InGaS2 in P6_3mc, No. 186 was studied in PET-OMAD-S+D3(BJ) (machine-learned potential) (remark: without LO-TO splitting), where its maximum zone-center phonon frequency (no LO-TO splitting) equals 335 cm^-1. A nanosheet of SnO (isotropic in-plane strain of +0.8%) was studied in DFT (PBEsol) (remark: without LO-TO splitting), where its maximum zone-center phonon frequency (no LO-TO splitting) equals 584 cm^-1. Within PBE+D3(BJ), HfZrS4 in P-3m1, No. 164 (uniaxially strained by -1.6% along [1-100]) (remark: without LO-TO splitting) is found to have a maximum zone-center phonon frequency (no LO-TO splitting) of 351 cm^-1. hexagonal CdS was studied in MACE-MPA-0+D3(BJ) (machine-learned potential) (remark: without LO-TO splitting), where its maximum zone-center phonon frequency (no LO-TO splitting) equals 289 cm^-1. Experiment gives CdS (F-43m) a highest zone-centre phonon of 246 cm⁻¹ (film, 4.1 nm, 100 K, in situ resonant Raman). Within RPBE, α-Ti (remark: without LO-TO splitting) is found to have a maximum zone-center phonon frequency (no LO-TO splitting) of 172 cm^-1. Within rigid-ion Morse (force field), SnGe2SiO8 in P3m1, No. 156 (remark: without LO-TO splitting) is found to have a maximum zone-center phonon frequency (no LO-TO splitting) of 1066 cm^-1. RbYOSe in Pmm2, No. 25 was studied in DFT (PBE) (remark: without LO-TO splitting), where its maximum zone-center phonon frequency (no LO-TO splitting) equals 400 cm^-1. Within PW91, InGaNSb in R3m (remark: without LO-TO splitting) is found to have a maximum zone-center phonon frequency (no LO-TO splitting) of 511 cm^-1. La2ZnMo3O10 in I-4m2 was studied in MACE-MPA-0 (machine-learned potential) (remark: without LO-TO splitting), where its maximum zone-center phonon frequency (no LO-TO splitting) equals 620 cm^-1. Within SevenNet-0 (machine-learned potential), cubic Laves phase ZrMn2 (remark: without LO-TO splitting) is found to have a maximum zone-center phonon frequency (no LO-TO splitting) of 252 cm^-1. ZrSnTe4 in P-3m1 was studied in r²SCAN+D3(BJ) (remark: without LO-TO splitting), where its maximum zone-center phonon frequency (no LO-TO splitting) equals 212 cm^-1. Within MACE-MPA-0 (machine-learned potential), TaMoN2 in P-6m2, No. 187 (remark: without LO-TO splitting) is found to have a maximum zone-center phonon frequency (no LO-TO splitting) of 489 cm^-1. GaAlSb2 in R3m, No. 160 ((0001) plane strained biaxially by +2.4%) was studied in PET-OMAD-S (machine-learned potential) (remark: without LO-TO splitting), where its maximum zone-center phonon frequency (no LO-TO splitting) equals 312 cm^-1. Cs2IBr in Fm-3m, No. 225 was studied in LAK (remark: without LO-TO splitting), where its maximum zone-center phonon frequency (no LO-TO splitting) equals 76 cm^-1. AgCl in F-43m, No. 216 was studied in DFT (PBE) (remark: without LO-TO splitting), where its maximum zone-center phonon frequency (no LO-TO splitting) equals 121 cm^-1. In experiments on AgCl (Fm-3m), the highest zone-centre phonon is 119 cm⁻¹ (25 K, far-infrared reflection). Within PET-OMat-S (machine-learned potential), ZrCoSi4 in Amm2, No. 38 (remark: without LO-TO splitting) is found to have a maximum zone-center phonon frequency (no LO-TO splitting) of 422 cm^-1. FeSbAs in Pmn2_1, No. 31 ((001) plane strained biaxially by -0.5%) was studied in PET-OMAD-S (machine-learned potential) (remark: without LO-TO splitting), where its maximum zone-center phonon frequency (no LO-TO splitting) equals 314 cm^-1. B1 SiC (uniaxially strained by +3.6% along [111]) was studied in GFN1-xTB (tight binding) (remark: without LO-TO splitting), where its maximum zone-center phonon frequency (no LO-TO splitting) equals 262 cm^-1. Measurements on unstrained SiC (3-layer polytype, F-43m) find a highest zone-centre phonon of 795 cm⁻¹ (Raman). Within DFT (PBEsol), CuZnO2 in P-4m2 (remark: without LO-TO splitting) is found to have a maximum zone-center phonon frequency (no LO-TO splitting) of 514 cm^-1. Within DFT (PBEsol), TiSiN2O in Cc, No. 9 (remark: without LO-TO splitting) is found to have a maximum zone-center phonon frequency (no LO-TO splitting) of 949 cm^-1. MgLi2 in Fd-3m, No. 227 ((001) plane strained biaxially by +2%) was studied in SevenNet-0 (machine-learned potential) (remark: without LO-TO splitting), where its maximum zone-center phonon frequency (no LO-TO splitting) equals 448 cm^-1. Ga3Al2As3Sb2 in I-4m2, No. 119 was studied in CHGNet 0.3.0+D3(BJ) (machine-learned potential) (remark: without LO-TO splitting), where its maximum zone-center phonon frequency (no LO-TO splitting) equals 228 cm^-1. In3GaSe4 in Cmmm, No. 65 was studied in DFT (r2SCAN) (remark: without LO-TO splitting), where its maximum zone-center phonon frequency (no LO-TO splitting) equals 147 cm^-1. 3C-AlN (uniaxially strained by -1% along [001]) was studied in DFT (r2SCAN) (remark: without LO-TO splitting), where its maximum zone-center phonon frequency (no LO-TO splitting) equals 668 cm^-1. Measurements on AlN (F-43m) find a highest zone-centre phonon of 646 cm⁻¹ (film, infrared spectroscopic ellipsometry).